Simulation summary

In5N4P (R3m) was studied in PBEsol, where its density of states within about 0.2 eV of the Fermi energy equals 0.064 states/eV per atom, its G<sub>H</sub> equals 39.71 GPa, its VRH Young's modulus equals 106.6 GPa, its single-crystal elastic constant C11 equals 176.4 GPa, its single-crystal elastic constant C12 equals 84.88 GPa and its single-crystal elastic constant C13 equals 71.13 GPa.
Within HSE06, Al substituting for Ga in orthorhombic Ga<sub>2</sub>Se<sub>3</sub> (1 in 18) is found to have a theoretical maximum gap around the Fermi energy of 1.679 eV and a theoretical HOMO-LUMO energy gap ΔE<sub>HL</sub> of 1.679 eV. In experiments on undoped Ga2Se3 (Cc), the band gap is 2.28 eV (optical absorption edge).
the delafossite AlCuO<sub>2</sub> (11-20) surface (R-3m, #166) (5.7 Å film) was studied in HSE06, where its E<sub>vac</sub> − E<sub>CBM</sub> equals 2.43 eV.
Within PBEsol, the rhombohedral Ga<sub>5</sub>N<sub>2</sub>As<sub>2</sub>Sb (11-20) surface (R3m, #160) (5.6 Å film) is found to have a surface energy of 0.38 J/m2.
orthorhombic Ni<sub>3</sub>Rh<sub>3</sub>Zr<sub>2</sub> (Pmmm, #47) was studied in PBEsol+DMFT, where its maximum PM-phase persistent d-shell moment equals 0.186 μ_B, its max. instantaneous d moment equals 1.217 μ_B and its quasiparticle mass enhancement equals 1.452.
A neutral W-on-Nb antisite (site 2 of 3) in Nb5W3 (P4/mmm) (32-atom cell) was studied in PBEsol, where its density of states within about 0.4 eV of the Fermi energy equals 0.849 states/eV per atom.
Within SevenNet-l3i5 (machine-learned potential), monoclinic NbTa<sub>10</sub> (C2/m, #12) is found to have a lowest zone-center optical phonon frequency (negative if imaginary) of 60.53 cm^-1.
the tetragonal Al<sub>4</sub>GaFe<sub>5</sub> (1 1 0) surface (P4/mmm, #123) (8.1 Å film) was studied in HISS, where its theoretical bandgap equals 0.00 eV.
Within MS1, a film with its surfaces parallel to the (010) planes of Ni<sub>5</sub>Si (about 11 Å thick) is found to have a theoretical bandgap of 0.00 eV.
Ba2SrIn2As4 (P-1) was studied in DD-PBE0, where its theoretical maximum gap around the Fermi energy equals 0.588 eV and its theoretical HOMO-LUMO energy gap ΔE<sub>HL</sub> equals 0.588 eV.
Mg2Cd2Hg4Te3Se5 (I4mm) was studied in HSE06 (remark: doubtful: it includes the strain energy of another functional's geometry), where its mixing energy relative to MgCdHg<sub>2</sub>Te<sub>4</sub> and MgCdHg<sub>2</sub>Se<sub>4</sub> in the P4mm structure equals 43.10 meV/atom.
Within WC, the neutral Si vacancy (site 5 of 6) in monoclinic SnGe<sub>3</sub>Si<sub>6</sub> (Cm, #8) (30-atom cell) is found to have a total magnetic moment per cell of 0.000 μ_B and a maximum local spin moment of 0.000 μ_B.
N substituting for O in rhombohedral BiBa<sub>3</sub>NaO<sub>6</sub> (R-3c, #167) (1 in 24) was studied in HISS, where its theoretical maximum gap around the Fermi energy equals 3.532 eV, its theoretical HOMO-LUMO energy gap ΔE<sub>HL</sub> equals 3.532 eV, its total magnetic moment per cell equals 1 μ_B and its maximum local spin moment equals 0.789 μ_B.
A neutral Ga vacancy (site 1 of 2) in BaSrGa2Al2 (P4mm) (24-atom cell, from the pure elements) was studied in LDA (remark: doubtful: it includes the strain energy of another functional's geometry), where its defect formation enthalpy ΔH<sub>f</sub> equals 1.96 eV.
Cu substituting for Ni in tetragonal HfNi<sub>2</sub>Ge<sub>2</sub> (I4/mmm, #139) (10% Cu) was studied in HSE06, where its density of states within about 0.4 eV of the Fermi energy equals 0.346 states/eV per atom.
The (100) surface of YCo2Si2 (I4/mmm) (5.7 Å film) was studied in PBEsol, where its WF equals 4.24 eV.
Within EAM (force field), Ti8Ta4CoNi3 (I4/mmm) (remark: doubtful: it relaxed to a cell whose proportions differ from the given one's by over 8%) is found to have a Debye temperature from elastic constants of 269.9 K.
The neutral P vacancy (site 6 of 6) in monoclinic Ga<sub>7</sub>P<sub>6</sub>As (Cm, #8) (28-atom cell, from the pure elements) was studied in PET-OMat-S+D3(BJ) (machine-learned potential), where its defect formation enthalpy ΔH<sub>f</sub> equals 3.11 eV.
Within r2SCAN, monoclinic In<sub>2</sub>PSb (Pm, #6) is found to have a theoretical HOMO-LUMO energy gap ΔE<sub>HL</sub> of 0.037 eV.
The neutral S self-interstitial in triclinic NbS<sub>2</sub>F<sub>2</sub> (P-1, #2) (30-atom cell) was studied in r2SCAN+D3(BJ), where its maximum displacement of a host atom from its unrelaxed position equals 0.564 angstrom.
Within r2SCAN0, monoclinic In<sub>2</sub>PAs (Cm, #8) is found to have a theoretical maximum gap around the Fermi energy of 1.660 eV and a theoretical HOMO-LUMO energy gap ΔE<sub>HL</sub> of 1.660 eV.
rhombohedral Ni<sub>2</sub>PdCo (R3m, #160) was studied in HSE06, where its magnetic moment per atom equals 0.95 μ_B/atom.
Within HSE12s, the rhombohedral Mo<sub>5</sub>Ta<sub>2</sub> (10-11) surface (R-3m, #166) (7.6 Å film) is found to have a density of states within about 0.2 eV of the Fermi energy of 0.684 states/eV per atom.
Within PBEsol, a (001) film of Mn3P (about 9 Å thick, with Cr for the outermost Mn) (remark: doubtful) is found to have a mean nearest-neighbour distance of 2.267 angstrom, a geometric thickness (center to center of the outermost atoms) of 7.192 angstrom and a substituent–host nearest-neighbor distance in the film of 2.349 angstrom.
Within r2SCAN, the rhombohedral Zn<sub>2</sub>Cd<sub>3</sub>Se<sub>2</sub>Te<sub>3</sub> (11-20) surface (R3m, #160) (8.7 Å film) is found to have a theoretical bandgap of 1.85 eV.
Within r2SCAN, the rhombohedral Al<sub>4</sub>Cu<sub>2</sub>Ag (10-11) surface (R-3m, #166) (12.0 Å film) is found to have a density of states within about 0.2 eV of the Fermi energy of 0.338 states/eV per atom.
the monoclinic Ag<sub>3</sub>KTe<sub>2</sub> (1 1 0) surface (C2/m, #12) (8.6 Å film) was studied in r2SCAN, where its mean nearest-neighbour distance equals 2.858 angstrom, its vertical distance between the film's topmost and bottommost nuclei equals 7.486 angstrom and its shortest nearest-neighbor distance equals 2.618 angstrom.
Within PET-OMat-S (machine-learned potential), hexagonal HfPd<sub>6</sub>Ge<sub>4</sub> (P-6m2, #187) is found to have an E<sub>form</sub> of -0.54 eV atom⁻¹.
Within r2SCAN, the monoclinic SnPt<sub>2</sub>SrAs (1 0 0) surface (P2<sub>1</sub>/m, #11) (9.1 Å film) is found to have a WF of 3.98 eV.
Within r2SCAN+SOC, N substituting for B (site 2 of 2) in β-MoB<sub>2</sub> (R-3m, #166) (1 in 16) is found to have a density of states within about 0.4 eV of the Fermi energy of 0.335 states/eV per atom.
Within HSE06, O substituting for N (site 5 of 5) in orthorhombic Zr<sub>2</sub>Hf<sub>6</sub>CN<sub>7</sub> (Pmmm, #47) (1 in 14) is found to have a ΔE<sub>sub</sub> of -0.91 eV.
Within r2SCAN+rVV10, Fe substituting for Si in thortveitite-type Y<sub>2</sub>Si<sub>2</sub>O<sub>7</sub> (1 in 6) is found to have a total magnetic moment per cell of 4 μ_B and a maximum local spin moment of 3.047 μ_B.